AgGaSe2 (P42/m); PBEsol+D3; mean atomic volume: 27.8 A^3/atom; vs experimental value: AgGaSe2 (I-42d): volume 24.42 Å³/atom (diffraction)
Ba3SrTaNbO9 (P3m1); r2SCAN; mean atomic volume: 15.6 A^3/atom
BaRhIrGa2 (I-4m2); PET-OMat-S (machine-learned potential); mean atomic volume: 21.4 A^3/atom
PtNi5 (P-6m2); PET-OMat-S (machine-learned potential); mean atomic volume: 11.9 A^3/atom
Cd2HgZnS4 (Pmm2); Stillinger-Weber (force field); mean atomic volume: 23.5 A^3/atom
ZrFeIrIn (No. 216); SOGGA; mean atomic volume: 15.8 A^3/atom
α-YC$_{2}$, -1% uniaxial strain along [110]; HSE06; mean atomic volume: 13.7 A^3/atom; vs experimental value: unstrained YC2 (I4/mmm): volume 13.95 Å³/atom (diffraction)
HfAuIn (F-43m); HSE06; mean atomic volume: 22.2 A^3/atom
MoIr2Zn (P4/mmm); PET-OMat-S (machine-learned potential); mean atomic volume: 14.6 A^3/atom
BaAgZnIn (No. 160); HSE12s; mean atomic volume: 29.4 A^3/atom
Ti$_{2}$VMoN$_{4}$ (No. 187); PBEsol; mean atomic volume: 9.3 A^3/atom
hexagonal H$_{4}$NF, at 12 GPa; MS1; mean atomic volume: 7.3 A^3/atom; vs experimental value: H4NF (P63mc) at ambient pressure: volume 10.17 Å³/atom (diffraction)
YPdP (P63/mmc), +3% biaxial strain in the (0001) plane; OFR2; mean atomic volume: 19.0 A^3/atom
ordered Sn$_{2.5}$Si$_{0.5}$C (No. 160); SG4; mean atomic volume: 21.5 A^3/atom
Sc$_{5}$Al$_{2}$N$_{7}$ (No. 166), +0.5% biaxial strain in the (0001) plane; PBEsol; mean atomic volume: 10.4 A^3/atom
In$_{2}$Ga$_{3}$BP$_{6}$ (No. 25); r2SCAN; mean atomic volume: 20.4 A^3/atom
PbZnS$_{2}$ (No. 31), at 1 GPa; HSE06; mean atomic volume: 25.9 A^3/atom
SrMgAu$_{2}$ (No. 123); r²SCAN+SOC; mean atomic volume: 22.3 A^3/atom
YPd$_{2}$Ge$_{2}$ (No. 139); OFR2; mean atomic volume: 17.9 A^3/atom
antiperovskite Co$_{4}$N, +2% uniaxial strain along [111]; PET-OMat-S (machine-learned potential); mean atomic volume: 10.4 A^3/atom
In$_{5}$N$_{4}$Sb (No. 82); PBEsol+D3(BJ); mean atomic volume: 18.1 A^3/atom
NaGaSe$_{2}$ (No. 122); r²SCAN+D3(BJ)-ATM; mean atomic volume: 25.8 A^3/atom
BaPbCu$_{4}$O$_{6}$ (No. 12); r2SCAN; mean atomic volume: 14.3 A^3/atom
SiGe (Fmmm), at 2 GPa; PET-OMAD-S (machine-learned potential); mean atomic volume: 21.9 A^3/atom
Sr$_{2}$RhGa (No. 160); SevenNet-l3i5 (machine-learned potential); mean atomic volume: 34.2 A^3/atom
A15 Nb$_{3}$In, at 6 GPa; LDA; mean atomic volume: 17.5 A^3/atom; vs experimental value: Nb3In (Pm-3n) at ambient pressure: volume 18.64 Å³/atom (diffraction)
β-Si$_{3}$N$_{4}$, +1.5% biaxial strain in the (0001) plane; r²SCAN+rVV10; mean atomic volume: 10.6 A^3/atom; vs experimental value: unstrained Si3N4 (P63/m): volume 10.39 Å³/atom (150 K, diffraction)
Ba$_{3}$As$_{2}$ (No. 164); r2SCAN; mean atomic volume: 38.6 A^3/atom
Pb$_{3}$SnSe$_{3}$Te (No. 160); MACE-MPA-0 (machine-learned potential); mean atomic volume: 30.8 A^3/atom
Li$_{2}$TlBiO$_{4}$ (No. 121); PBEsol; mean atomic volume: 13.0 A^3/atom
KSnAs (No. 160); MACE-MPA-0 (machine-learned potential); mean atomic volume: 31.5 A^3/atom; vs experimental value: KSnAs (P63mc): volume 31.13 Å³/atom (diffraction)
Ti6PdAg (Pm-3); LDA; mean atomic volume: 15.4 A^3/atom